Crystal; Space group; System; Functional; Remark; Result; observed
molybdenum rhenium sulfide Mo₃ReS₈; P6̄m2; -; PBE+D3(BJ); -; "a-axis lattice constant 3.145 Å; lattice constant c 23.97 Å; volumetric mass density 5.907 g/cm^3; average distance from each atom to its closest neighbor 2.398 Å; shortest bond length from Re to its first coordination sphere 2.395 Å; maximum distance from Re to its first-shell neighbors 2.395 Å"; -
PtZn; P4/mmm; on the lattice of NiZn; PET-OMAD-S (machine-learned potential); -; "c44 210.2 GPa; VRH Poisson's ratio 0.357; longitudinal wave speed c_L in a polycrystal 6.161 km/s; isotropic aggregate V_S 2.902 km/s; θ_D from elastic constants 431.1 K"; -
wurtzite gallium phosphide; -; at 2 GPa; HSE06; -; calculated lowest direct bandgap 2.252 eV; GaP (wurtzite, P63mc): band gap = 2.13 eV (nanostructure, 4 K)
gold bismuth oxide AuBiO₂; P3m1; -; MACE-MPA-0 (machine-learned potential); "doubtful: it relaxed to a cell whose proportions differ from the given one's by over 8%; without LO-TO splitting"; maximum zone-center phonon frequency (no LO-TO splitting) 358 cm⁻¹; -
tantalum titanium vanadium boride Ta₂TiVB₄; P2/m; -; PET-OMat-S (machine-learned potential); -; bulk modulus B 218 GPa; -
ordered Hf₀.₅Ti₀.₅Si₂; Amm2; -0.75% uniaxial strain along [100]; PET-OMat-S (machine-learned potential); -; volume per atom 15.4 Å^3/atom; -
As2 B1 Ga1; R3m; -; LDA; without LO-TO splitting; maximum zone-center phonon frequency (no LO-TO splitting) 651 cm⁻¹; -
LaGa2; P6/mmm; -; PW91; -; "density of states N(E) averaged over approximately E_F ± 0.2 eV 0.538 states/eV per atom; ⟨v_F⟩ 4.710 10⁵ m/s; Hill shear modulus 51.19 GPa; modulus of elasticity (Hill average) 122.8 GPa; c11 151.6 GPa; c12 40.91 GPa"; -
ZnTe; F-43m; +1.5% biaxial strain in the (110) plane; bond-order (force field); -; "strain energy 3.462 meV per atom; average in-plane normal stress (+ tensile, − compressive) 1.323 GPa"; -
zinc-blende Si₀.₅Ge₀.₅; F4̄3m; -; PBE; -; "volumetric mass density 3.784 g/cm^3; average distance from each atom to its closest neighbor 2.430 Å; a-axis lattice constant 5.612 Å; ⟨d⟩ from the Si site to its 4 NNs 2.430 Å"; -
intermetallic NiCu; Pm3̄m; -; PBEsol; -; "⟨v_F⟩ 2.180 10⁵ m/s; Hill shear modulus 43.60 GPa; modulus of elasticity (Hill average) 121.6 GPa; highest spin moment of any atom 0.159 Bohr magnetons; total energy with respect to the CuPt structure type 78.09 meV per atom; VRH Poisson's ratio 0.395"; Cu0.5Ni0.5 (alloy, Fm-3m): Young's modulus = 200 GPa (film, homogeneous annealed foil, (111) texture, in-plane, microtensile test)
NiAs-type cobalt arsenide; -; -; r2SCAN; -; volume per atom 13.4 Å^3/atom; CoAs (Cmcm): volume = 13.43 Å³/atom (diffraction)
B2 Cd1 Sb1 Sc6; P4/mmm; +2.4% uniaxial strain along [001]; PBEsol; -; "a-axis lattice constant 4.584 Å; lattice constant c 9.508 Å; volumetric mass density 4.367 g/cm^3; average distance from each atom to its closest neighbor 2.500 Å; shortest bond length from Cd to its first coordination sphere 3.242 Å; maximum distance from Cd to its first-shell neighbors 3.295 Å"; -
silver copper palladium antimonide AgCuPdSb; F4̄3m; on the lattice of AgCuPdAl; WC; -; calculated electronic band gap 0.00 eV; -
ordered AlAs₀.₅Sb₀.₅; R3m; +1.2% shear strain between [0001] and [1-100]; PBEsol; -; "average distance from each atom to its closest neighbor 2.517 Å; shortest bond length from As to its first coordination sphere 2.466 Å; maximum distance from As to its first-shell neighbors 2.532 Å"; -
B1 N3 Sc2; P3m1; -; LDA; -; m_e* 1.16 m0; -
tin rhenium telluride SnReTe₄; P6̄m2; at 4 GPa; rev-vdW-DF2; -; density of states N(E) averaged over approximately E_F ± 0.2 eV 0.757 states/eV per atom; -
Ti2ZrCN2; P3m1; +2% uniaxial strain along [1-100]; PBEsol; -; volume per atom 10.5 Å^3/atom; -
WP2; Cmc21; -2.4% biaxial strain in the (001) plane; PBE; -; "a-axis lattice constant 3.112 Å; unit-cell edge length b 10.94 Å; lattice constant c 5.092 Å; volumetric mass density 9.415 g/cm^3; average distance from each atom to its closest neighbor 2.258 Å; shortest bond length from W to its first coordination sphere 2.455 Å"; "WP2 (beta, orthorhombic, Cmc21): a = 3.165, c = 4.973 Å (Cmc21 setting, on the paper's own axes); unstrained WP2 (MoP2 type, Cmc21): density = 9.17 g/cm³"
rock-salt cerium phosphide; -; -; PBEsol; -; calculated electronic band gap 0.00 eV; -
Ag1 Lu1 O1 S1; I4̄m2; -; SevenNet-0 (machine-learned potential); -; formation energy from the elements -1.53 eV/atom; -
copper cobaltite spinel; -; +0.8% biaxial strain in the (001) plane; PET-OMat-S (machine-learned potential); -; volume per atom 9.6 Å^3/atom; -
ordered Sc₀.₂₅Al₀.₇₅N; P4̄3m; -; PBEsol; -; formation energy from the elements -1.48 eV/atom; -
IrSi; P213; +1% uniaxial strain along [001]; LDA; -; calculated electronic band gap 0.00 eV; -